DFT results

compound  space group  system  measured  theory  remark  result
Ni₇Ge₂Si₂  P3m1  at p = 8 GPa  -  r2SCAN  -  volume 11.3 Å³ per atom
zinc-blende aluminum arsenide  -  -  smallest direct gap = 3.03 eV (zinc blende, 300 K)  GW (G0W0@LDA)  -  calculated smallest direct gap 2.728 eV
Mn₆HfGe₆  P6/mmm  -  -  r2SCAN  doubtful: it includes the strain energy of another functional's geometry  formation energy -0.25 eV per atom
AlGaTi₂  P4/mmm  +4.5% [110] uniaxial strain  -  PBE  -  volume 16.3 Å³ per atom
SnTiS₃Se  P3m1  -4.5% equibiaxial strain in (0001)  -  LDA  -  volume 19.2 Å³ per atom
AlB2-type magnesium diboride  P6/mmm  at p = 6 GPa  MgB2 (P6/mmm): plasma energy = 6.3 eV (roughly, along c, from the spectral weight below 1.7 eV, at room temperature, by ellipsometry and reflectivity, on a single crystal); MgB2 (P6/mmm) at ambient pressure: plasma energy = 6.3 eV (in the basal plane, 295 K, ellipsometry and reflectivity)  PBE  -  density of states within about 0.2 eV of the Fermi level 0.230 states/eV per atom; mean Fermi velocity 8.450 10⁵ m/s; Drude plasma energy (mean over directions) 7.192 eV; Drude plasma energy (in the basal plane) 7.271 eV; Drude plasma energy (along c) 7.032 eV; resistivity times mean free path, ρλ (mean over directions) 8.812 10⁻¹⁶ Ω m²
WMo2S4Se2  Cm  -  -  PBE+D3(BJ)  -  volume 18.1 Å³ per atom
CaCl2-type vanadium dioxide  -  -  -  r2SCAN  doubtful: it includes the strain energy of another functional's geometry  energy relative to the C2/m structure 4.94 meV/atom
TiZrBa₂O₆  Pmm2  +2% equibiaxial strain in (001)  -  WC  -  energy relative to the unstrained cell 11.37 meV/atom; mean in-plane stress, positive in tension 6.284 GPa
Ge₅C  P3m1  -  -  LDA  -  volume 18.7 Å³ per atom
magnesium germanium nitride  R3m  -  MgGeN2 (Pna21): density = 4.41 g/cm³ (X-ray density, X-ray powder diffraction)  PBE  -  lattice constant a 3.234 Å; lattice constant c 16.33 Å; density 4.208 g/cm³; mean distance to the nearest neighbour 1.893 Å; shortest distance from Mg to its first shell of neighbours 2.008 Å; longest distance from Mg to its first shell of neighbours 2.164 Å
NiRu₂Si₆  I4/mmm  -  -  r2SCAN  -  density of states within about 0.2 eV of the Fermi level 0.443 states/eV per atom
Fe₂Li₁₄O₉  P1  -  -  PBE+U  -  lattice constant a 5.824 Å; lattice constant b 5.836 Å; lattice constant c 8.069 Å
MgMnOS  Cm  -  -  MACE-MPA-0 (machine-learned potential)  -  elastic Debye temperature 336.7 K
MoWO₆  P4mm  +1% equibiaxial strain in (001)  -  LDA  -  volume 13.8 Å³ per atom
lithium tetrafluoroantimonate  R3̄m  -  -  PBE  -  density 4.194 g/cm³; mean distance to the nearest neighbour 2.192 Å; lattice constant a 4.032 Å; lattice constant c 17.27 Å; mean distance from the Sb site to its 2 nearest neighbours 2.137 Å
CrHfN₂  P6̄m2  -  -  PBEsol  -  formation energy -0.93 eV per atom
Mo₂W₃N₅  Cm  +1% equibiaxial strain in (100)  -  LAK  -  density of states within about 0.2 eV of the Fermi level 0.499 states/eV per atom
famatinite-type AlGa₃As₄  -  uniaxial ε_[100] = +3%, ε⊥ = 0  -  PBEsol  -  mean distance to the nearest neighbour 2.486 Å; shortest distance from As to its first shell of neighbours 2.484 Å; longest distance from As to its first shell of neighbours 2.491 Å
Al₂GaInN₄  P3m1  -  -  PBEsol  -  calculated smallest direct gap 1.096 eV
AlY₄N₅  R3̄m  -  -  optB88-vdW  -  hole mass (harmonic mean over directions) 0.404 m_e
BST50  Fm3̄m  -  -  PBEsol  -  Poisson's ratio (Hill average) 0.235; longitudinal speed of sound in a polycrystal 7.734 km/s; transverse speed of sound in a polycrystal 4.551 km/s; elastic Debye temperature 651.4 K
SiGe  Pmma  -  -  AM05  -  volume 21.3 Å³ per atom
Mg2Pb  Fm-3m  -1% uniaxial strain along [110]  unstrained Mg2Pb (Fm-3m): volume = 26.62 Å³/atom (diffraction)  PBEsol  -  volume 26.4 Å³ per atom
WMo2S6  Cm  +1.5% biaxial strain in the (001) plane  -  PBE+D3(BJ)  -  lattice constant a 5.546 Å; lattice constant b 9.606 Å; lattice constant c 6.231 Å; density 5.951 g/cm³; mean distance to the nearest neighbour 2.411 Å; shortest distance from W to its first shell of neighbours 2.409 Å
titanium orthosilicate  Cmmm  -3% equibiaxial strain in (001)  -  LDA  -  calculated smallest direct gap 1.075 eV
GaAl2BP4  Pm  +2% biaxial strain in the (001) plane, other dimensions held  -  GFN1-xTB (tight binding)  -  energy relative to the unstrained cell 8.552 meV/atom; mean in-plane stress, positive in tension 3.417 GPa
Cr₃O  P3̄1c  -  -  PBEsol  -  density 7.183 g/cm³; mean distance to the nearest neighbour 1.981 Å; lattice constant a 4.541 Å; lattice constant c 8.906 Å; mean distance from the Cr site to its 2 nearest neighbours 1.989 Å
hexagonal iron germanide  P6/mmm  +3.6% [0001]/[11̄00] shear strain  -  CHGNet 0.3.0 (machine-learned potential)  -  energy relative to the unstrained cell 0.136 meV/atom; shear stress 0.125 GPa
CaSrTiZrO6  F-43m  -  -  rigid-ion Morse (force field)  -  volume 12.9 Å³ per atom
ZrSSe  -  isolated sheet  -  PBEsol  -  mean distance to the nearest neighbour 2.604 Å; height between the outermost atoms 3.244 Å; lattice constant a 3.580 Å; mean distance from the Zr site to its 6 nearest neighbours 2.629 Å
PbCsCl₂Br perovskite  P4/mmm  -3% [100] uniaxial strain  -  SevenNet-l3i5 (machine-learned potential)  -  volume 38.8 Å³ per atom